First-principles data

When ilmenite sodium bismuthate is calculated with HSE06, the cell volume per atom is 14.4 Å³/atom. Experiment gives it a volume of 14.31 Å³/atom (diffraction).

We ran r²SCAN+rVV10 on K$_2$Ba$_3$Hf$_2$O$_5$ClF$_5$ (space group P4/nmm, tetragonal) and found that its cell volume per atom is 17.1 Å³/atom.

We ran r²SCAN on YMg$_2$ Laves phase and found that its cell volume per atom is 26.0 Å³/atom. As measured, it has a volume of 25.47 Å³/atom (diffraction).

We ran r²SCAN+rVV10 on Pt$_2$ZnAl (space group P2$_1$, monoclinic) and found that its cell volume per atom is 14.4 Å³/atom.